Calculated properties

Compound, Space group, Case, Method, Remark, Result, expt.
ordered W0.375Mo0.625, Cmm2, +3.6% uniaxial strain along [100], DFT-LDA, -, DOS within ~0.2 eV of EF 0.650 states/eV per atom, -
Al1 B3 N4, Amm2, at 2 GPa, rVV10, doubtful, harmonic average of the effective mass of holes over crystal directions 1.326 m_e, -
Al2 N1 P1, P-4m2, -, DFT (PBEsol), without LO-TO splitting, highest Γ-point phonon frequency 534 cm-1, -
ordered CdSe0.5Te0.5, R-3m, -, DFT (PBEsol), -, unit cell dimension a 4.093 angstrom; unit-cell edge length c 20.43 angstrom; density 7.253 g cm⁻³; mean nearest-neighbour distance 2.879 angstrom, -
CuPt-ordered In0.5Ga0.5P, R3m, -2.4% biaxial strain in the (10-10) plane, DFT (PBE), without LO-TO splitting, highest Γ-point phonon frequency 358 cm-1, "unstrained In0.5Ga0.5P (alloy, F-43m): highest zone-centre phonon 372 cm⁻¹ (infrared transmission)"
B1 Fe1 Ni1, Ima2, -, DFT-LDA, doubtful: it includes the strain energy of another functional's geometry, heat of formation -0.31 eV per atom, -
Cd1 Mg1 O4 Zn2, C2, C2 order, DFT (PBE), doubtful: it relaxed to a cell whose proportions differ from the given one's by over 8%, heat of formation -1.61 eV per atom, -
rocksalt hafnium monocarbide, Fm-3m, "-2.4% biaxial strain in the (001) plane, other dimensions held", DFT-LDA, -, calculated electronic band gap 0.00 eV, -